{"formula": "V2Pd", "sg": "P4/nmm", "case": "at 6 GPa", "xc": "r2SCAN-L", "cell volume per atom [Å3/atom]": 14}
{"formula": "4H-ZnS", "sg": "#186", "case": "+6.75% shear strain between [1-100] and [11-20]", "measured": "unstrained ZnS (F-43m): highest zone-centre phonon 277.5 cm⁻¹ (16 K, Raman scattering)", "xc": "PBEsol", "remark": "without LO-TO splitting", "ω_max(Γ) [1/cm]": 338}
{"formula": "ZnInAlS4", "sg": "I-4", "case": "+1.5% biaxial strain in the (100) plane", "xc": "PBEsol", "lowest ω_opt(Γ) (< 0 if imaginary) [1/cm]": 88.16, "average electronic part of the relative permittivity": 5.795, "isotropically averaged refractive index n(λ → ∞)": 2.407}
{"formula": "hexagonal AuAl", "sg": "#194", "measured": "AuAl (β): formation enthalpy -77.4 kJ/mol, or -0.401 eV/atom", "xc": "OFR2", "E_f [eV atom⁻¹]": -0.3}
{"formula": "Tl3BiTe4", "sg": "I4/mmm", "xc": "r2SCAN", "remark": "without LO-TO splitting", "ω_max(Γ) [1/cm]": 98}
{"formula": "cubic ScCu4Zn", "sg": "#216", "xc": "r2SCAN", "volumetric mass density [g/cc]": 7.470, "⟨dNN⟩ [angstrom]": 2.561, "unit-cell parameter a [angstrom]": 6.869, "mean distance d_avg of the 16 nearest atoms from the Zn site [angstrom]": 2.879}
{"formula": "cubic Rb2LiSbCl6", "sg": "#225", "xc": "r2SCAN", "calculated electronic band gap [eV]": 3.3}
{"formula": "trigonal Sc2C", "sg": "#164", "case": "+0.5% biaxial strain in the (0001) plane", "xc": "r2SCAN+D3(BJ)-ATM", "density of states N(E) averaged over approximately EF ± 0.2 eV [states/eV per atom]": 0.776, "Fermi-surface average of vF [10⁵ m/s]": 2.182, "strain energy [meV atom⁻¹]": 0.702, "average in-plane normal stress (+ tensile, − compressive) [GPa]": 1.275}